DFT results

Task: estimate the PBE+D3(BJ) result for tetragonal Sb2Sr2ZnFe2O8 (I4/mmm).
Answer: mean atomic volume 13 Å³/atom

Q: What does GGA-PBEsol give for NaLiMo2O4 (C2/m) (-1.6% biaxial strain in the (100) plane)?
A: The mean atomic volume is 10 Å³/atom.

Q: What does GGA-PBE give for TiVW2N2 (C2221) (-1% biaxial strain in the (001) plane)?
A: The mean atomic volume is 12 Å³/atom.

Q: What does DFT-LDA give for TaRuIrCo (Pmmm) (+0.8% uniaxial strain along [100])?
A: The mean atomic volume is 13 Å³/atom.

Task: estimate the Stillinger-Weber (force field) result for Cd2Hg2S3Te (P3m1).
Answer: mean atomic volume 27 Å³/atom

Q: What does MACE-MPA-0 (machine-learned potential) give for trigonal CdMnS2 (P3m1)?
A: The mean atomic volume is 24 Å³/atom.

Task: estimate the PBE+D3(BJ) result for ZrPtS2Se2 (P-3m1).
Answer: mean atomic volume 21 Å³/atom

Task: estimate the PET-OMat-S (machine-learned potential) result for monoclinic ordered Hf0.25Ti0.75N (C2/m) (+1.5% biaxial strain in the (001) plane).
Answer: mean atomic volume 10 Å³/atom

Measurements on TaS2 (Fmm2) find a volume of 35.06 Å³/atom (diffraction).
Q: What does rev-vdW-DF2 give for rhombohedral TaS2 (tantalum disulphide) (R-3m)?
A: The mean atomic volume is 20 Å³/atom.

Q: What does GGA-PBEsol give for monoclinic VTi3Si2Ge2 (Pm)?
A: The mean atomic volume is 15 Å³/atom.

Experiment gives unstrained InP (F-43m) a volume of 25.41 Å³/atom (diffraction).
Q: What does PET-OMAD-S+D3(BJ) (machine-learned potential) give for zinc-blende InP (F-43m) (+0.5% biaxial strain in the (001) plane)?
A: The mean atomic volume is 25 Å³/atom.

As measured, CuInS2 (I-42d) has a volume of 21.22 Å³/atom (diffraction).
Task: estimate the GGA-PBE result for hexagonal CuInS2 (copper indium disulfide) (P63/mmc).
Answer: mean atomic volume 24 Å³/atom

Task: estimate the PET-MAD-S 1.6 (machine-learned potential) result for hexagonal Nb3C2 (P63/mmc).
Answer: mean atomic volume 13 Å³/atom

Q: What does MACE-MPA-0 (machine-learned potential) give for tetragonal Pb2ZnN2 (I4/mmm)?
A: The mean atomic volume is 19 Å³/atom.

Q: What does PET-OMat-S (machine-learned potential) give for TaBiV2O10 (Pm) (at 4 GPa)?
A: The mean atomic volume is 14 Å³/atom.

Q: What does Stillinger-Weber (force field) give for cubic ordered CdTe0.75Se0.25 (P-43m)?
A: The mean atomic volume is 32 Å³/atom.

Task: estimate the PET-MAD-S 1.6 (machine-learned potential) result for Cd3Zn5S8 (P3m1).
Answer: mean atomic volume 22 Å³/atom

Task: estimate the GGA-PBEsol result for rhombohedral ordered Cd0.2Mg0.8S (R3m).
Answer: mean atomic volume 23 Å³/atom

Experiment gives CdS (F-43m) a volume of 24.81 Å³/atom (diffraction).
Q: What does Stillinger-Weber (force field) give for hexagonal CdS (cadmium monosulfide) (P63mc)?
A: The mean atomic volume is 25 Å³/atom.

In experiments on TaC (Fm-3m) at ambient pressure, the volume is 11.04 Å³/atom (diffraction).
Q: What does revTPSS give for rock-salt TaC (Fm-3m) (at 3 GPa)?
A: The mean atomic volume is 11 Å³/atom.

Task: estimate the PET-OMat-S (machine-learned potential) result for orthorhombic Cs2AuInCl6 (Pmn21) (at 8 GPa).
Answer: mean atomic volume 25 Å³/atom

As measured, Si (Fd-3m) has a volume of 20.02 Å³/atom (298 K, diffraction).
Task: estimate the optB88-vdW result for diamond cubic Si (Fd-3m).
Answer: mean atomic volume 20 Å³/atom

Q: What does GGA-PBE give for BaSrRu2O6 (Amm2)?
A: The mean atomic volume is 13 Å³/atom.

Q: What does MACE-MPA-0 (machine-learned potential) give for tetragonal Sr2AlNbO6 (strontium aluminum niobate) (P4/mmm)?
A: The mean atomic volume is 13 Å³/atom.

Q: What does GGA-PBEsol give for MgCd2PAs (P3m1)?
A: The mean atomic volume is 21 Å³/atom.

Task: estimate the GGA-PBE result for rhombohedral ordered Ge0.5Sn0.5N (R-3m) (at 2.5 GPa).
Answer: mean atomic volume 13 Å³/atom

In experiments on V2O5 (Pmmn) at ambient pressure, the volume is 12.65 Å³/atom (diffraction).
Q: What does optB88-vdW give for tetragonal V2O5 (divanadium pentoxide) (I4/mmm) (at 5 GPa)?
A: The mean atomic volume is 15 Å³/atom.

Task: estimate the PET-OMat-S (machine-learned potential) result for tetragonal ordered Sn0.2Si0.8C (I-4) (at 12 GPa).
Answer: mean atomic volume 11 Å³/atom

Q: What does r2SCAN meta-GGA give for monoclinic Zn2Ge2AsP3 (C2) (at 6 GPa)?
A: The mean atomic volume is 19 Å³/atom.

Task: estimate the r2SCAN meta-GGA result for triclinic InAl2GaAs3Sb (P1).
Answer: mean atomic volume 26 Å³/atom

Task: estimate the GGA-PBE result for GeSb2S4 (I-4m2).
Answer: mean atomic volume 23 Å³/atom

Task: estimate the PET-OMat-S (machine-learned potential) result for FePtSi4 (R-3m).
Answer: mean atomic volume 14 Å³/atom